DFT results

β-Ti3Au (space group Pm-3n) / HSE06 (remark: doubtful: it includes the strain energy of another functional's geometry) / energy of formation: -0.34 eV per atom
CuH (space group P63mc), -1.2% biaxial strain in the (0001) plane / PBEsol+D3 / hole mass (harmonic mean over directions): 0.450 m_e
Au2Ag3 (space group Immm), under +3.6% shear between [010] and [100] / PET-OMAD-S (machine-learned potential) / energy relative to the unstrained cell: 3.132 meV/atom / shear stress: 1.689 GPa
BaAgPO4 (space group I-4) / B3LYP / median energy of the optical transitions: 13.02 eV
Mg2Cd3ZnO6 (space group P2/m) / PBEsol / volume: 11.8 Å³ per atom
L12 PuAl3, +4.5% biaxial strain parallel to (001), zero out-of-plane strain / PBEsol / net moment: 0.00 μB per atom
MoSi3C4 (space group Pmm2), atomic ordering with Pm symmetry / MACE-MPA-0 (machine-learned potential) / energy relative to the Pmm2 order: 0.002 meV/atom
La2Rh4PdAs3 (space group P-4m2) / PBEsol / energy of formation: -0.87 eV per atom
Sc2Ge2Se7 (space group C2/m) / r2SCAN / volume: 27.3 Å³ per atom
InGa4AlP6 (space group Pmm2) / PBEsol / energy of formation: -0.39 eV per atom
FeZn12 (space group Im-3) / r2SCAN / volume: 14.5 Å³ per atom
Ga2NAs (space group R3m) / rSCAN / density of states within about 0.2 eV of the Fermi level: 0.109 states/eV per atom
Cu2LaYS4 (space group I-4m2) / PBEsol / lowest optical phonon at the zone centre (negative if imaginary): -143.8 cm⁻¹
C5H3I2N (space group Fmm2), at 3 GPa / rVV10 / volume: 13.7 Å³ per atom [measured: C5H3I2N (Fmm2) at ambient pressure: volume 16.30 Å³/atom (148 K, diffraction)]
Ta5Nb (space group P-3m1), -1.5% [0001] uniaxial strain / r2SCAN / mean transverse strain: 0.509 %
Ru6Al5Sn (space group Cmmm) / mBEEF / computed band gap: 0.00 eV
Sr2VSe4 (space group I4/mmm) / r2SCAN / volume: 26.5 Å³ per atom
Al5CuSe6S2 (space group R3m) / r2SCAN / mean electron mass: 0.23 electron masses
Ca3Zn3Hg (space group Imm2) / r2SCAN / density of states within about 0.2 eV of the Fermi level: 0.686 states/eV per atom
InSiO3 (space group P-31m) / evGW0@r2SCAN / computed smallest direct gap: 4.544 eV
rhombohedral perovskite LaAlO3 / PBEsol / mean electron mass: 0.79 electron masses
B2 TaRu (space group Pm-3m), at 4.5 GPa / r2SCAN / volume: 15.5 Å³ per atom [measured: TaRu (Pm-3m) at ambient pressure: volume 16.19 Å³/atom (diffraction)]
BaSrMgS2I2 (space group Cmcm) / r2SCAN / energy of formation: -2.09 eV per atom
Ru13Sn3 (space group Pm-3m) / PET-OMat-S (machine-learned potential) / volume: 15.3 Å³ per atom